When wurtzite zinc telluride in P6_3mc (-1.5% [11-20] uniaxial strain) is calculated with hybrid DFT (HSE06), the calculated band gap is 2.2 eV. Measurements on ZnTe (P63mc) find a band gap of 2.3 eV (nanostructure, micro-photoluminescence of single nanowires at room temperature).

When Hf2ZrLiN in P4/mmm is calculated with PET-OMat-S (machine-learned potential), the average volume per atom is 18 Å³/atom.

We ran PET-MAD-S 1.6 (machine-learned potential) on AgCuHgGeS4 in I-4 and found that its average volume per atom is 21 Å³/atom.

When NaAgLiSb in P6_3mc (biaxially strained by -0.5% in the (0001) plane) is calculated with DFT (r2SCAN) (remark: without LO-TO splitting), the highest phonon wavenumber at q = 0 (without LO–TO splitting) is 336 1/cm.

We ran rVV10 on SnGeSeTe in P2_1/m (+2% [010] uniaxial strain) and found that its min. optical phonon freq. at Γ (imag. as negative) is 21.69 1/cm.

When HfVTi2S8 in P3m1 (cell parameters taken from HfZrTi2S8) is calculated with PBEsol+DMFT, the calculated band gap is 0.0 eV.

We ran RPA@r2SCAN on BSeF in R3m and found that its ΔE_f is -1.4 eV/atom.

When Sc3CuGa5 in P-62m is calculated with PET-OMat-S (machine-learned potential), the min. optical phonon freq. at Γ (imag. as negative) is 88.79 1/cm.

We ran DFT (r2SCAN) on Rb2TlAsO4 in Imm2 (remark: doubtful) and found that its harmonic mean of the directional hole effective masses is 1.444 mₑ.

When 2H-molybdenum(IV) telluride is calculated with DFT (LDA) (remark: without LO-TO splitting), the highest phonon wavenumber at q = 0 (without LO–TO splitting) is 295 1/cm. In experiments on it, the highest zone-centre phonon is 290 cm⁻¹ (micro-Raman).

When InGa3N2As2 in R3m is calculated with PET-OMat-S (machine-learned potential), the C44 is 29.92 GPa, the Poisson's ratio ν_H in the Hill approximation is 0.328, the Vickers hardness H_V from an empirical formula is 4.411 GPa, the v_L (polycrystal) is 4.492 km s⁻¹, the shear sound speed (polycrystalline) is 2.274 km s⁻¹ and the Debye temperature from elastic constants is 287.2 K.

When MoRh2Al3 in P4/mmm is calculated with PET-MAD-S 1.6 (machine-learned potential), the bulk modulus is 177 GPa.